compound, space group, system, theory, remark, result, measured
Sc2Ge2Te5, P-3m1, "neutral Sc antisite on the Ge site, supercell size: 36 atoms, reference: pure elements", PET-OMat-S (machine-learned potential), doubtful: it includes the strain energy of another functional's geometry, formation energy E_f -2.19 eV, -
Fe2PAsSe6, Cm, -, rev-vdW-DF2, -, lattice parameter along the a axis 6.238 Å; length of lattice vector b 10.81 Å; volumetric mass density 5.578 g/cm3; mean distance to the closest neighbouring atom 2.326 Å; conventional unit cell angle β 109.5 °; avg. interlayer spacing 6.103 Å, -
Ruddlesden–Popper KLaTiO4, -, "(100) facet, 3.8 Å thick film", r²SCAN, -, ionization potential (IP) 5.52 eV, -
ε-zirconium dihydride, -, "neutral B interstitial, hydrogen-rich, 24 atoms/cell", optB86b-vdW, doubtful: it includes the strain energy of another functional's geometry, formation energy E_f 1.62 eV, -
Hg5SSe4, R3m, -, Stillinger-Weber (force field), -, lowest zone-center optical phonon frequency (negative if imaginary) 26.48 1/cm, -
cadmium metastannate, C2/m, -, PBE+D3, -, theoretical energy gap 0.39 eV, CdSnO3 (Pnma): band gap 3.0 eV (powder)
PdAuSn8, C222, "(010) facet, 5.8 Å thick film", GGA-PBE, -, theoretical energy gap 0.00 eV, -
TiNbCN, P-6m2, "neutral vacancy on the Nb sublattice (next to 5 C), 36 atoms/cell", AM05, -, average DOS within approximately ±0.4 eV of the Fermi level 0.402 states/eV per atom, -
B2 LiMg, Pm-3m, -, LDA, doubtful: the cell and its end members may not have kept one structure, mixing energy relative to Li and Mg in the Im-3m structure -90.62 meV/atom, -
wurtzite zinc selenide, -, "(10-10) facet, 6.9 Å thick film", r²SCAN, -, surface energy per unit area 0.37 J/m², "ZnSe (F-43m): surface energy 0.6 J/m² ((110) face, fracture energy, fracture experiments)"
MgZnO2, P3m1, "Ga on the Zn site (site 1 of 2), 1/8 substitution", MACE-MPA-0 (machine-learned potential), -, ΔE_sub -0.15 eV, -
iron monoboride, Pnma, "(001) facet, 5.9 Å thick film", revPBE, -, total magnetic moment per atom 0.87 μ_B/atom, -